Calculated properties

Calculations on Sc2InGaAl2N6 (C2, no. 5) with DFT-PBE yield a directionally averaged hole effective mass (harmonic mean) of 0.539 m₀ and a ScInAlN3–ScGaAlN3 mixing energy (Imm2 endmembers as reference) of 8.064 meV/atom.

With HSE06@PBE, we obtain for an isolated sheet of WMoTe4 (Pmma, no. 51) (2 layers) an EA of 3.42 eV.

Calculations on BN (P-6m2) with DFT (LDA) yield an atomic volume of 8.7 Å^3/atom. As measured, BN (F-43m) has a volume of 5.91 Å³/atom (diffraction).

Calculations on a N substitutional on S (N(S)) (next to 2 Sn and 1 Zr) in HfZrSn2S4Se4 (C2/m, no. 12) (25% N) with r2SCAN+D3(BJ) yield a lattice parameter a of 12.01 angstrom, a b-axis lattice constant of 7.175 angstrom, a lattice constant c of 8.491 angstrom, a mean distance between the dopant and its 3 nearest neighbours of 2.101 angstrom and a ΔV_atom/V_atom of -5.147 %.

With DFT-PBE, we obtain for a neutral Si vacancy (V(Si)) (4-fold site) in Si2CGe (P63mc, no. 186) (32-atom cell) a maximum host-atom displacement of 0.395 angstrom.

Calculations on KLaZrTiO6 (I-4, no. 82) with MS2 (remark: doubtful: the cell and its end members may not have kept one structure) yield a KLaZr2O6–KLaTi2O6 mixing energy (I-42m endmembers as reference) of 9.272 meV/atom.

Calculations on a (110)-oriented chalcopyrite ZnSnSb2 surface (6.6 Å film) with DFT (LDA) yield an E_surf of 0.63 J m⁻².

Calculations on an isolated sheet of Hf2ZrS6 with DFT (r2SCAN) yield an ionisation energy of 6.65 eV.

With DFT-PBE, we obtain for a neutral vanadium vacancy (Vac(V)) (11-fold site) in TiV3O8 (Cm, no. 8) (36-atom cell) a density of states N(E) averaged over approximately EF ± 0.4 eV of 0.276 states/eV per atom, a spin polarisation near the Fermi level of 67.21 %, a total spin moment per cell of 3.999 μ_B and a maximum atom-resolved spin moment of 0.904 μ_B.

Calculations on Ta3CN2 (Amm2) with RPBE (remark: doubtful: it includes the strain energy of another functional's geometry) yield an E_form of -0.92 eV per atom.

With PBEsol0, we obtain for Mg2SSe (P-4m2, no. 115) a calculated band gap of 4.40 eV.

Calculations on an isolated sheet of TaWS4 (Pmma, no. 51) (4 layers) with optB88-vdW yield a calculated band gap of 0.00 eV.